- Ba5Sb2O2 (P4/mmm): HSE06 computed band gap 0.9 eV
- Ta2TeS3 (P21/m): r²SCAN density 7.04 g/cm³, energy above competing phases 49 meV/atom, cohesive energy 5.47 eV/atom, states at Fermi level 0.26 per eV per atom
- Cu12Ga3Ge (P4/mmm): r²SCAN bulk modulus 147 GPa
- Cu8In7RhSe8S8 (C2): r2SCANh density 5.37 g/cm³, energy above competing phases 52 meV/atom
- lithium magnesium germanate (Pmn2_1): HSE06 computed least direct gap 5.81 eV, computed band gap with spin-orbit coupling 5.81 eV [measured: band gap 5.47 eV (orthorhombic Pmn2_1, powder, 300 K, diffuse reflectance spectroscopy)]
- Mn6Co6Ga3Ge (R-3m): r²SCAN bulk modulus 146 GPa
- GaAlN2 (P3m1): HSE06 computed least direct gap 4.25 eV
- HfSnO4 (Cmmm): r²SCAN binding energy of a hydrogen-like acceptor 165.6 meV, orbital radius of a hydrogen-like acceptor 2.9 Å, binding energy of a hydrogen-like donor 23.9 meV, orbital radius of a hydrogen-like donor 18.3 Å, static permittivity that screens a point charge 16.3
- Mg2ZnTe3 (Cmc2_1): HSE06 computed least direct gap 2.97 eV, computed band gap with spin-orbit coupling 2.68 eV
- Ni2ZrGe (Pnma), slab: large: r²SCAN adsorption energy of H by r2SCAN -0.734 eV, adsorption energy of CO by r2SCAN -2.16 eV
- CdSbP (Pna21): HSE06 computed least direct gap 1.36 eV, computed band gap with spin-orbit coupling 1.04 eV
- Co2ZnSi (P4/mmm): r²SCAN root-mean-square Fermi velocity 5.50 10⁵ m/s, plasma frequency along a 4.11 eV, plasma frequency along b 4.11 eV, plasma frequency along c 4.33 eV
- PbBi2S4 (Pnma): r2SCAN+rVV10 formation energy -0.5 eV/atom
- ZrSbSe (C2/m): r2SCAN+rVV10 formation energy -1.1 eV/atom
- (111) Sc12Co6In surface (Im-3): r²SCAN work function 3.8 eV
- SrSc4Pt5 (P4/mmm): r²SCAN bulk modulus 120 GPa
- (21-30) GdNi5 surface (P6/mmm): r²SCAN surface energy 2.1 J/m2
- (01-12) indium fluoride surface (R-3c): r2SCAN+rVV10 (remark: may be polar) surface energy 1.6 J/m2
- tantalum nitride (P-62m), single sulfur impurity atom: r²SCAN heat of solution of S on N's site 1.71 eV, heat of solution of S on N's site at saturation 3.48 eV, change of volume by one atom of S on N's site 10.9 Å³
- Hf4CuSi3 (Pmm2): r2SCAN+rVV10 bulk modulus 159 GPa
- WTe3O12 (P-1), (001) surface: the study of adsorption in HSE06+D4 (starting from r2SCAN's structures) adsorption energy of OH by HSE06+D4 1.79 eV
- ilmenite CdTiO3 (R-3): r²SCAN density 5.85 g/cm³, energy above competing phases -27 meV/atom, cohesive energy 5.40 eV/atom [measured: density 5.8 g/cm³ (ilmenite)]
- HfTiIr (Imma): r²SCAN density 13.50 g/cm³, energy above competing phases -31 meV/atom, cohesive energy 6.90 eV/atom, states at Fermi level 0.67 per eV per atom
- ScMnPt2 (I4/mmm), neutral V_Pt: r²SCAN change of the net moment by a vacancy -0.50 μB